BaMn3(PO4)3 (Imma): calculated and measured properties

Volume
- calculated, r2SCAN: 12.82 Å³/atom
- calculated, r²SCAN+U: 12.9 Å³/atom
- lab: 12.76 Å³/atom (296 K, diffraction)